Ga2MgSr2As4 (C2/m) was studied in DFT-PBEsol, where its DOS within ~0.2 eV of EF equals 0.192 states/eV per atom. ordered WSe0.5Te1.5 (Pm) was studied in mBEEF, where its DOS within ~0.2 eV of EF equals 0.178 states/eV per atom. SrCa3Ge6 (Pm) was studied in vdW-DF-cx, where its DOS within ~0.2 eV of EF equals 0.226 states/eV per atom. Within DFT-PBEsol, α-yttrium is found to have a DOS within ~0.2 eV of EF of 1.963 states/eV per atom, a mean carrier speed at the Fermi energy of 2.768 10⁵ m/s, a G_VRH of 27.13 GPa, an isotropic Young's modulus in the Voigt–Reuss–Hill (VRH) scheme of 67.10 GPa, a Voigt-Reuss-Hill Poisson ratio ν_VRH of 0.237 and a polycrystalline longitudinal sound velocity of 4.085 km s⁻¹. Experimentally, it has a shear modulus of 25.4 GPa (low reliability), a Young's modulus of 63.5 GPa (hexagonal), a Poisson's ratio of 0.244 (single crystal, Hill average of measured single-crystal constants) and a longitudinal speed of sound of 4280 m/s (α). Ni2AuCuCo (P4mm) ((001) in-plane biaxial strain of +1.6%) was studied in TM, where its DOS within ~0.2 eV of EF equals 0.900 states/eV per atom, its degree of spin polarisation around EF equals -58.65 % and its largest on-site spin moment equals 1.862 μ_B. CaIrSiSn (Cmc21) (under 2 GPa) was studied in HISS (remark: doubtful: it relaxed to a cell whose proportions differ from the given one's by over 8%), where its DOS within ~0.2 eV of EF equals 0.148 states/eV per atom. Within DFT (LDA), Co4Sc5Ge (P4/mmm) is found to have a DOS within ~0.2 eV of EF of 0.619 states/eV per atom and a largest on-site spin moment of 0.000 μ_B. Within AM05, NiZrGe4 (P4/mmm) ((001) in-plane biaxial strain of +2%) is found to have a DOS within ~0.2 eV of EF of 0.443 states/eV per atom. Co5NbTi4 (P4/mmm) (under 12 GPa) was studied in DFT-r2SCAN (remark: doubtful), where its DOS within ~0.2 eV of EF equals 0.717 states/eV per atom and its largest on-site spin moment equals 1.159 μ_B. Within PBEsol+SOC, Dy2CuGa (P4/mmm) (-0.75% uniaxial strain along [001]) (remark: not the ground state) is found to have a DOS within ~0.2 eV of EF of 3.990 states/eV per atom, a largest on-site spin moment of 4.513 μ_B and a magnitude of the largest atomic orbital magnetic moment of 3.262 μ_B. Mo3Pt5 (Cmmm) was studied in BEEF-vdW, where its DOS within ~0.2 eV of EF equals 1.172 states/eV per atom and its total energy with respect to the P4/mmm structure equals 107.7 meV per atom. Al5Ni4Ta (P4/mmm) ((001) in-plane biaxial strain of +1.5%) was studied in DFT-PBEsol, where its DOS within ~0.2 eV of EF equals 0.407 states/eV per atom and its average in-plane normal stress (+ tensile, − compressive) equals 3.027 GPa.